Co3CuAl4 (space group P2/m) (uniaxially strained by +3.6% along [001]) was studied in PBEsol, where its DOS within ~0.2 eV of EF equals 0.560 states/eV per atom, its E_strained − E_unstrained equals 11.02 meV/atom and its longitudinal stress in uniaxial tension (+) or compression (−) equals 8.287 GPa.
Within PBEsol, CoCu5 (space group P2/m) is found to have a polycrystalline longitudinal sound velocity of 5.378 km/s, a polycrystalline transverse sound velocity of 2.718 km/s and a Debye temperature derived from elastic moduli of 406.2 K.
Mo2WN (space group P6_3/mmc) was studied in AM05, where its DOS within ~0.2 eV of EF equals 0.681 states/eV per atom.
Within RPA@r2SCAN, SiSe2 (space group P6_3/mmc) (remark: doubtful: it includes the strain energy of another functional's geometry) is found to have a heat of formation of 0.07 eV atom⁻¹. In experiments on SiSe2 (Ibam), the formation enthalpy is -180 kJ/mol (298 K, thermochemical tables).
Within HISS, RbIrS2 (space group P-3m1) is found to have a cell volume per atom of 21.1 A^3/atom.
MgTiO3 perovskite (space group Pnma) was studied in MACE-MPA-0+D3(BJ) (machine-learned potential), where its B0 equals 194 GPa. When MgTiO3 (R-3) is measured, the bulk modulus is 161 GPa (single crystal, high-pressure single-crystal X-ray diffraction).
Within r2SCAN, GaBAs2 (space group R3m) is found to have a heat of formation of -0.07 eV atom⁻¹.
Within MACE-MPA-0 (machine-learned potential), Pb3Cd2Se5 (space group R-3m) is found to have a heat of formation of -0.53 eV atom⁻¹.
Within MS-PBEl, Mo3CrAl2C2 (space group P3m1) (+2.25% [1-100]/[11-20] shear strain) is found to have a DOS within ~0.2 eV of EF of 0.569 states/eV per atom.
Within PBEsol, Cu6AgAuZn4 (space group I4/mmm) is found to have a minimum optical phonon frequency ω_min at the Γ point (imaginary modes negative) of 33.84 cm-1.
Within GLLB-SC, CdSiP2 chalcopyrite (uniaxially strained by -1.6% along [110]) is found to have an orientationally averaged effective hole mass (harmonic average) of 0.343 m0. When unstrained CdSiP2 (chalcopyrite, I-42d) is measured, the hole mass is 0.7 m_e.
Cs2LiCrH6 (space group P-3m1) was studied in PBEsol, where its net spin moment equals 0.30 μB/atom.
Within PBEsol, Ga2Se3 (space group P6_1) is found to have a cell volume per atom of 24.6 A^3/atom. As measured, Ga2Se3 (Cc) has a volume of 24.56 Å³/atom (diffraction).
Within HSE06, YIn2AlN4 (space group I4/mmm) (on the lattice of ScIn2AlN4) is found to have a calculated Eg (direct) of 2.345 eV.
Within MN12-SX, spinel CdGa2O4 (at p = 4 GPa) is found to have a conduction-band effective mass of 0.27 m0.
t-HfO2 was studied in GLLB-SC (remark: doubtful), where its orientationally averaged effective hole mass (harmonic average) equals 1.508 m0.
Fe2Co2Pd3 (space group R3m) ((0001)-plane biaxial strain: +2.4%, cell clamped out of plane) was studied in EAM (force field), where its E_strained − E_unstrained equals 18.09 meV/atom and its direction-averaged in-plane stress σip (positive for tension) equals 8.776 GPa.
Pt7Ag (space group Fm-3m) was studied in HSE06, where its calculated band gap Eg equals 0.00 eV.
H4GeNCl3 (space group R3) was studied in HSE06+D3, where its optical absorption threshold at 10 per micron equals 4.059 eV, its optical reflectivity at a wavelength of 589 nm equals 8.127 %, its real part of the complex refractive index at 589 nm equals 1.798, its extinction coefficient k at 589 nm equals 0.000, its real part of the complex refractive index at 193 nm equals 1.758 and its extinction coefficient k at 193 nm equals 0.327.
Within mBEEF, Mo4AlGeC2 (space group P-6m2) (on the lattice of Nb4AlGeC2) is found to have a calculated band gap Eg of 0.00 eV.
TaPt3Se8 (space group C2/m) (uniaxially strained by +0.8% along [001]) was studied in r2SCAN+D3(BJ), where its cell volume per atom equals 22.2 A^3/atom.
Ti3MoAl2 (space group P-3m1) (-1.5% uniaxial strain along [0001]) was studied in MS-B86bl (remark: doubtful: the average over energy may be far from the value at the Fermi level itself, and can even change the other way), where its DOS within ~0.2 eV of EF equals 0.410 states/eV per atom.
Within PBEsol, Ca6HfS8 (space group Fm-3m) is found to have a C44 of 30.24 GPa, a Hill-averaged Poisson ratio of 0.228, a polycrystalline longitudinal sound velocity of 5.690 km/s, a polycrystalline transverse sound velocity of 3.379 km/s and a Debye temperature derived from elastic moduli of 389.9 K.
B2AsBi (space group R3m) (uniaxially strained by -1% along [11-20]) was studied in r2SCAN, where its E_strained − E_unstrained equals 1.152 meV/atom and its longitudinal stress in uniaxial tension (+) or compression (−) equals -2.183 GPa.
Within HSE06, Nb11W (space group Immm) (uniaxially strained by -0.75% along [010]) is found to have a DOS within ~0.4 eV of EF of 1.096 states/eV per atom.
WS2 (space group P-6m2) was studied in vdW-DF-cx, where its calculated Eg (direct) equals 1.905 eV. Experiment gives WS2 (phase not stated) a smallest direct gap of 2.06 eV (77 K, A exciton transition energy, exciton binding not added).
Within PBEsol, IrSn (space group Pm-3m) is found to have a cell volume per atom of 17.2 A^3/atom. Experimentally, IrSn (P63/mmc) has a volume of 19.05 Å³/atom (diffraction).
Ag7Cu (space group P4/mmm) was studied in LDA (remark: doubtful: it includes the strain energy of another functional's geometry), where its heat of formation equals 0.06 eV atom⁻¹.
Nb8Fe (space group Fmmm) (at p = 2 GPa) was studied in HSE06, where its DOS within ~0.2 eV of EF equals 0.773 states/eV per atom.
Pt2NiSi3 (space group R3m) (ε_biax = -3% in the (11-20) plane) was studied in r2SCAN, where its cell parameter a equals 3.736 Å, its length of lattice vector c equals 21.68 Å, its density ρ equals 9.790 g/cm^3, its average nearest-neighbor distance ⟨dNN⟩ equals 2.368 Å, its minimum first-shell distance around Pt equals 2.332 Å and its longest Pt bond length in the first coordination shell equals 2.682 Å.
Within SevenNet-l3i5 (machine-learned potential), Zr2Nb2CN3 (space group Imm2) is found to have a heat of formation of -0.90 eV atom⁻¹.
Sr2Pt3Ag4 (space group Fmmm) was studied in MACE-MPA-0 (machine-learned potential), where its minimum optical phonon frequency ω_min at the Γ point (imaginary modes negative) equals 30.80 cm-1.